Calculated properties

r²SCAN run on cubic LiFeCoGe in F-43m, spin-restricted finished: E_f = 0.2 eV/atom
r²SCAN+U run on triclinic Mn2Fe3Ti3O12 in P1 finished: signed distance to the hull of all other phases (positive above) = 22 meV/atom
r²SCAN run on cubic SrMoF6 in Fm-3m finished: theoretical bandgap = 0.6 eV
r²SCAN run on trigonal BaGaSiH in P-3m1 finished: V/N = 21 Å³/atom [lab value: BaGaSiH (P3m1): volume 21.11 Å³/atom (diffraction)]